DFT results

* TiSi(010) slab [Cmmm], 12.6 Å slab: GGA-PBE surface energy per unit area 1.1 J/m²
* ZnSnSe₂ [R3m]: PET-OMat-S+D3(BJ) (machine-learned potential) elastic tensor component C44 9.51 GPa
* ZrGeTe₄(110) slab [Cmc2₁], 11.6 Å slab: GGA-PBE electron affinity χ 4.3 eV
* Te₅Se₃ [Pm-3m]: GGA-PBEsol (remark: doubtful: the cell and its end members may not have kept one structure) ΔE_mix vs. Pm-3m Te and Pm-3m Se -1.978 meV/atom
* GeBi₂Te₄, Cd on the Bi site (CdBi) in a sheet, +1% in-plane biaxial strain, 1 in 8 substituted: GGA-PBEsol (remark: doubtful: the moment doesn't fit the electron count, so bands are partly filled on this k-mesh) M_tot per cell 0.557 μB, highest spin magnetic moment among all atomic sites 0.045 μB
* SiC [Imm2], Al on the Si site (AlSi), (110)-oriented, in-plane biaxial strain of -3%, 1 of 16 sites doped: GFN1-xTB (tight binding) calculated widest band gap in the vicinity of the Fermi level 1.097 eV, calculated HOMO-LUMO gap 0.000 eV [expt.: undoped SiC (phase not stated): band gap 2.86 eV (single crystal, 300 K, optical absorption)]
* Si₅C [Imm2], neutral C interstitial (Cᵢ), cell size N_atoms = 30: DFT-LDA density of states N(E) averaged over approximately EF ± 0.4 eV 0.130 states/eV per atom
* ordered Cd₀.₈Hg₀.₂Te [I-4]: Stillinger-Weber (force field) Voigt–Reuss–Hill shear modulus 18.73 GPa, aggregate Young's modulus Y (VRH) 49.00 GPa, elastic tensor component C11 64.64 GPa, elastic tensor component C12 30.14 GPa, elastic tensor component C13 32.90 GPa, elastic tensor component C33 61.87 GPa
* MoW₂Si₆ [C222]: SevenNet-l3i5 (machine-learned potential) volume per atom 14 Å³ per atom
* In₂CS(11-20) slab [P3m1], 5.7 Å slab: HSE03 calculated band gap 0.7 eV
* GeSb₂Te₄ [R-3m], neutral Sb monovacancy (VSb), cell size N_atoms = 28: GGA-PBE density of states N(E) averaged over approximately EF ± 0.4 eV 0.501 states/eV per atom
* 4H-Ge [P63/mmc], (0001) surface, 13.4 Å film, hydrogen-capped: PET-MAD-S 1.6 (machine-learned potential) γ (relative to bulk and molecular H₂) 0.345 J/m²
* β-Ga₂O₃(001) slab, 11.4 Å slab: GGA-PBE surface energy per unit area 1.0 J/m²
* Ge4Si3C [P3m1], (11-20) surface, 5.6 Å film: GGA-PBEsol surface energy per unit area 0.6 J/m²
* monoclinic NaOH [P2₁/m]: GGA-PBEsol volume per atom 10 Å³ per atom [expt.: volume 10.98 Å³/atom (diffraction)]
* cubic TaC(001) slab, 13.4 Å slab: GGA-PBE density of states N(E) averaged over approximately EF ± 0.2 eV 0.278 states/eV per atom
* antifluorite Ir₂P, neutral O in an interstitial position (Oᵢ), cell size N_atoms = 24: GGA-PBE density of states N(E) averaged over approximately EF ± 0.4 eV 0.390 states/eV per atom
* BN [P-6m2], sheet, 3 layers: rVV10 cleavage energy Ecl 0.5 J/m²
* ordered Si₂.₅Ge₁.₅C [C2]: HSE calculated widest band gap in the vicinity of the Fermi level 1.206 eV, calculated HOMO-LUMO gap 1.206 eV
* 2H-SnS₂, neutral antisite S on the Sn sublattice (SSn), in-plane strain: +1% biaxial, plane: (0001), cell size: 27 atoms, μ_Sn at the Sn-rich limit: PBE+D3(BJ) formation enthalpy 3.6 eV
* WTiO4 [I-4m2]: GGA-PBE volume per atom 11 Å³ per atom
* calcite-type GaBO₃ [R-3c], neutral O monovacancy (VO), cell size N_atoms = 40: HSE03 calculated widest band gap in the vicinity of the Fermi level 4.195 eV, calculated HOMO-LUMO gap 4.195 eV
* Ir₃Ni₃Pd₂Si₈ [Cm]: MACE-MPA-0 (machine-learned potential) volume per atom 14 Å³ per atom
* InScYN₃, (010)-cut slab, thickness: approx. 7 Å, indexing: ordered cell: HSE calculated band gap 2.3 eV